Calculated properties

At the r2SCAN meta-GGA level, Fe₇Te₆ in Cmm2 shows a mean atomic volume of 23.8 A^3/atom.
According to r2SCAN+rVV10, technetium tribromide in Pmmn has a mean atomic volume of 27.3 A^3/atom. Experimentally, it has a volume of 26.39 Å³/atom (149 K, diffraction).
At the r2SCAN meta-GGA level, AlGa₅Sr₂Ba₂O₁₂Te in C2 shows a mean atomic volume of 19.8 A^3/atom.
At the r2SCAN meta-GGA level, Hf₆RbCsO₁₃ in Cm shows a mean atomic volume of 15.8 A^3/atom.
According to r2SCAN meta-GGA, NbTi₂CN₂ in P6₃mc has a mean atomic volume of 10.1 A^3/atom.
At the r2SCAN meta-GGA level, HfPtSi in F-43m shows a mean atomic volume of 18.6 A^3/atom. In the lab, HfPtSi (Pnma) shows a volume of 15.91 Å³/atom (diffraction).
At the r2SCAN meta-GGA level, Pd₂Zr in I4/mmm shows a mean atomic volume of 17.2 A^3/atom.
According to r2SCAN meta-GGA, Hf3CN in Fddd has a mean atomic volume of 14.4 A^3/atom.